Simulation summary

L21 Ni2TiSn; DFT (LDA); unit cell dimension a: 5.977 angstrom; vs experiment: a = 6.09 Å (L2_1)
orthorhombic perovskite terbium orthoferrite; DFT (r2SCAN) (remark: 4f moments left out); spin contribution to the Fe magnetic moment: 3.80 μB; vs experiment: ordered moment 4.8 μB (for Fe, 1.5 K, neutron diffraction)
zinc telluride (space group #216); revTPSS (remark: without LO-TO splitting); top zone-centre optical mode: 173 1/cm; vs experiment: highest zone-centre phonon 177 cm⁻¹ (zinc blende, single crystal, 300 K, off-resonance Raman)
potassium copper indium selenide K2CuIn3Se6 (space group #15); r2SCAN0; ΔEf: -1.03 eV per atom
europium (space group #229); HSE06+D3; bulk elastic modulus: 14 GPa; vs experiment: Eu (bcc, Im-3m): bulk modulus 8.3 GPa (300 K)
cubic BAs (space group F-43m); r2SCANh; average volume per atom: 13.6 Å^3/atom; vs experiment: volume 13.63 Å³/atom (diffraction)
boron carbide (space group #8); PET-OMat (a learned potential that was trained on PBE), at its own relaxed structure and not DFT's; ΔEf: -0.07 eV per atom; vs experiment: B4C (R-3m): formation enthalpy -71 kJ/mol (298 K)
zincblende boron phosphide; revPBE; average volume per atom: 11.9 Å^3/atom; vs experiment: volume 11.77 Å³/atom (diffraction)
SrBi2Nb2O9 (space group Cmc21), on the r2SCAN structure; CAM-B3LYP; computed smallest direct band-gap energy Eg,dir: 6.61 eV; vs experiment: band gap 3.43 eV (orthorhombic)
magnesium indium sulfide (space group #74); PET-OMat, Reuss's bound at 300 K, on a structure that the potential relaxed and DFT didn't; bulk elastic modulus: 61 GPa
Nb5Ga3 (space group I4/mcm); DFT (r2SCAN); unit cell dimension a: 10.316 angstrom; lattice parameter c: 5.056 angstrom; vs experiment: a = 10.306, c = 5.07 Å (W5Si3 type)
intermetallic CaBi2 (space group #63); DFT (r2SCAN); average volume per atom: 31.2 Å^3/atom; vs experiment: volume 30.82 Å³/atom (diffraction)